Task: estimate the DFT-PBEsol result for Ba2ZnWO6 in Fm-3m (+2.4% uniaxial strain along [110]) (remark: doubtful).
Answer: lowest ω_opt(Γ) (< 0 if imaginary) 76.30 1/cm

Q: What does GW (G₀W₀@PBE) give for alpha-Li3N (+1.5% equibiaxial strain in (10-10))?
A: The theoretical bandgap is 1.70 eV.
Measurements on unstrained Li3N (hexagonal alpha-Li3N, P6/mmm) find a band gap of 2.18 eV (single crystal, optical measurement).

Q: What does SevenNet-l3i5 (machine-learned potential) give for ordered Hg0.5Zn0.5Se0.5Te0.5 in R3m, no. 160?
A: The bulk modulus is 38 GPa.

Task: estimate the CHGNet 0.3.0 (machine-learned potential) result for Hg2Cd in I4/mmm, no. 139.
Answer: atomic volume 25.8 A^3/atom

Q: What does MACE-MPA-0+D3(BJ) (machine-learned potential) give for Cs3AgO in P63/mmc, no. 194 (-3% equibiaxial strain in (10-10))?
A: The strain energy is 6.388 meV per atom and the ⟨σ_∥⟩ (tension positive) is -0.919 GPa.

Q: What does SevenNet-l3i5 (machine-learned potential) give for CaZnSn2O6 in R3, no. 146 (remark: without LO-TO splitting)?
A: The highest-frequency Γ mode without LO–TO splitting is 595 1/cm.

Task: estimate the DFT-PBEsol result for Heusler VFe2Al.
Answer: atomic volume 11.2 A^3/atom

Task: estimate the MACE-MPA-0 (machine-learned potential) result for ordered Ta0.25Nb0.75As0.25P0.75 in Pmm2, no. 25.
Answer: formation energy per atom -0.86 eV per atom